Simulation summary

Task: estimate the PBEsol result for ZrMn6AlInSn4 [P-6m2].
Answer: average volume per atom 16 Å^3/atom

Q: What does r²SCAN give for Hf6RhSn2 [P-62m]?
A: The density of states N(E) averaged over approximately E_F ± 0.4 eV is 0.735 states/eV per atom.

Task: estimate the r2SCAN+rVV10 result for the (100) face of tetragonal trinickel boride [I-4, tetragonal] (8.3 Å thick layer).
Answer: surface energy σ 2.8 J/m^2

Q: What does HSE06 give for the (100) face of monoclinic TiNb4 [C2/m, monoclinic] (20.2 Å thick layer)?
A: The work function Φ is 3.5 eV.

Task: estimate the PBEsol result for monoclinic Cs2CaZn2Se4 [C2/m, monoclinic].
Answer: static k value 10

Task: estimate the r²SCAN result for the (010) face of triclinic Au3Ge2 [P-1, triclinic] (10.5 Å thick layer).
Answer: density of states N(E) averaged over approximately E_F ± 0.2 eV 0.410 states/eV per atom

Q: What does r²SCAN give for Ba at the Cs position (BaCs) in monoclinic CsHF [C2/m, monoclinic] (1 out of 8) (remark: doubtful)?
A: The substitution energy E_sub is -0.6 eV.

Q: What does N12 give for Si at the Al position (SiAl) (next to 2 Al) in triclinic Y3CuAl3 [P-1, triclinic] (1 out of 12)?
A: The density of states N(E) averaged over approximately E_F ± 0.4 eV is 0.816 states/eV per atom.

Q: What does PBEsol give for orthorhombic dititanium trioxide [Pbcn, orthorhombic]?
A: The average volume per atom is 10 Å^3/atom.
Experimentally, Ti2O3 (R-3c) has a volume of 10.53 Å³/atom (diffraction).

Task: estimate the r²SCAN result for the (11-20) surface of Hf3ZrBi2P2 [P3m1] (9.5 Å film).
Answer: work function Φ 4.1 eV

Task: estimate the HISS result for substitutional W (WSn) in alpha-elemental tin (1 out of 32) (remark: doubtful: a missing or small moment may come from starting with too little spin, or none).
Answer: density of states N(E) averaged over approximately E_F ± 0.4 eV 0.203 states/eV per atom

Task: estimate the r2SCAN+rVV10 result for CaLa2Ni2 [Cmmm].
Answer: ΔH_f -0.2 eV per atom

Task: estimate the HSE06 result for Co at the Al position (CoAl) in 2H delafossite copper(I) aluminate (1 out of 8).
Answer: substitution energy E_sub 4.2 eV

Task: estimate the HSE06+D3(BJ) result for Cd at the Ga position (CdGa) (site 6 of 8) in triclinic ordered GaTe0.125Se0.625S0.25 [P1, triclinic] (1 out of 16).
Answer: computed largest E_g near the Fermi energy 0.806 eV and computed energy gap between occupied and unoccupied states 0.000 eV

Task: estimate the r²SCAN result for the (110) surface of MgVCo2 [P4/mmm] (8.1 Å film) (remark: doubtful).
Answer: surface energy σ 2.1 J/m^2

Task: estimate the r2SCAN+SOC result for orthorhombic Rh3PtAl4 [Pmmm, orthorhombic].
Answer: density of states N(E) averaged over approximately E_F ± 0.4 eV 0.289 states/eV per atom

Task: estimate the vdW-DF-C09 result for hexagonal LaAg3Zn2 [P63/mmc, hexagonal] (remark: doubtful: it includes the strain energy of another functional's geometry).
Answer: ΔH_f -0.2 eV per atom

Task: estimate the r2SCAN+D3(BJ) result for a neutral vacancy on the Se sublattice (VSe) (site 1 of 3) in monoclinic ordered Cd0.75Zn0.25S0.25Se0.75 [Pm, monoclinic] (supercell of 32 atoms).
Answer: computed largest E_g near the Fermi energy 1.722 eV and computed energy gap between occupied and unoccupied states 1.722 eV

Q: What does HSEsol give for the (100) face of tetragonal BaHAt [P4/nmm, tetragonal] (14.2 Å thick layer)?
A: The computed bandgap is 3.5 eV.

Q: What does rev-vdW-DF2 give for SrMgAg [P4/nmm] (remark: doubtful: it includes the strain energy of another functional's geometry)?
A: The ΔH_f is -0.3 eV per atom.

Q: What does PBEsol give for the (110) face of tetragonal Y5Te [P4/mmm, tetragonal] (10.7 Å thick layer)?
A: The surface energy σ is 0.9 J/m^2.

Task: estimate the r²SCAN result for a neutral vacancy on the F sublattice (VF) (site 2 of 3) in orthorhombic cesium trifluorostannate [Pnma, orthorhombic] (supercell of 40 atoms).
Answer: total magnetization of the cell 1 μB and largest local spin magnetic moment μ_spin 0.102 μB

Q: What does PBEsol give for the (100) face of tetragonal CaAl2Se4 [I422, tetragonal] (3.7 Å thick layer)?
A: The electron affinity χ is 3.1 eV.

Q: What does HSE06 give for monoclinic Fe6IrSn [C2/m, monoclinic]?
A: The density of states N(E) averaged over approximately E_F ± 0.4 eV is 0.254 states/eV per atom, the spin polarisation in the vicinity of the Fermi level is -8.27 % and the largest local spin magnetic moment μ_spin is 3.399 μB.